Calculated properties

Q: What does LDA give for W2RuPt [P4/mmm] (on the lattice of W2RuNi)?
A: The average Fermi velocity is 7.104 10⁵ m/s.

Task: estimate the SCAN+rVV10 result for hexagonal ZrS$_{2}$ [P6$_{3}$mc].
Answer: m$_{h}$* (harmonic average over directions) 0.841 m_e

Q: What does r2SCAN give for rhombohedral CuCo$_{3}$TiTa [R3m] (uniaxial strain ε = +2.4% along [0001])?
A: The cell length a is 4.732 Å, the lattice parameter c is 11.60 Å, the calculated density is 10.39 g cm⁻³, the average nearest-neighbor distance ⟨d$_{NN}$⟩ is 2.492 Å, the shortest Co nearest-neighbour distance is 2.362 Å and the maximum first-shell bond length around cobalt is 2.372 Å.

Task: estimate the r2SCAN result for tetragonal Al$_{4}$GaN$_{2}$As$_{3}$ [I$\bar{4}$m2] (lattice parameters set to InAl$_{4}$N$_{2}$As$_{3}$ values).
Answer: VRH shear modulus G 57.84 GPa, Young's modulus (Voigt–Reuss–Hill average) 142.0 GPa, single-crystal elastic constant C11 170.5 GPa, single-crystal elastic constant C12 43.01 GPa, single-crystal elastic constant C13 60.25 GPa and single-crystal elastic constant C33 119.5 GPa

Q: What does PBEsol give for tetragonal ZnFe$_{2}$W [P4/mmm]?
A: The frequency of the lowest Γ-point optical mode (negative values denote imaginary frequencies) is 97.65 1/cm.

Q: What does LDA give for Cd10SSeTe8 [C2/m]?
A: The calculated E$_{gap}$ is 0.00 eV.

Q: What does r2SCAN give for orthorhombic Ni$_{6}$CrTi [Pmm2]?
A: The cell volume per atom is 11.2 Å^3/atom.

Task: estimate the PBEsol result for monoclinic Ni$_{3}$PdFe$_{2}$Mn$_{2}$ [C2/m].
Answer: net magnetic moment μ 0.00 μB per atom

Task: estimate the r2SCAN result for monoclinic In$_{2}$BaO$_{4}$ [P2$_{1}$/m] (biaxial ε$_{∥}$ = -0.8%, (100) plane).
Answer: cell volume per atom 15.6 Å^3/atom
Experiment gives unstrained In2BaO4 (P21/c) a volume of 14.68 Å³/atom (diffraction).

Task: estimate the PBEsol+DMFT result for trigonal Cu$_{2}$Pt$_{2}$Co [P$\bar{3}$m1] (uniaxial strain ε = -1.2% along [0001]).
Answer: calculated E$_{gap}$ 0.00 eV

Task: estimate the AM05 result for tetragonal PbCl$_{2}$F [I4/mmm].
Answer: ΔE$_{f}$ -1.18 eV atom⁻¹

Task: estimate the r2SCAN+rVV10 result for tetragonal PbCd$_{2}$SiAs$_{4}$ [I$\bar{4}$2m] (remark: doubtful: it includes the strain energy of another functional's geometry).
Answer: ΔE$_{f}$ -0.07 eV atom⁻¹

Task: estimate the PET-OMAD-S+D3(BJ) (machine-learned potential) result for monoclinic HgLi$_{2}$GeTe$_{2}$S$_{2}$ [C2].
Answer: cell volume per atom 24.1 Å^3/atom

Task: estimate the MS0 result for monoclinic SnHgAg$_{2}$S$_{3}$Se [Pm].
Answer: energy relative to the Cm ordering 69.43 meV/atom

Q: What does MS-B86bl give for tetragonal MnMgSe$_{2}$ [P4/mmm] (at 10 gigapascals) (remark: not the ground state)?
A: The net magnetic moment μ is 1.22 μB per atom.

Task: estimate the PBEsol result for orthorhombic Zr$_{3}$HfCN$_{2}$ [Imm2].
Answer: ΔE$_{f}$ -1.43 eV atom⁻¹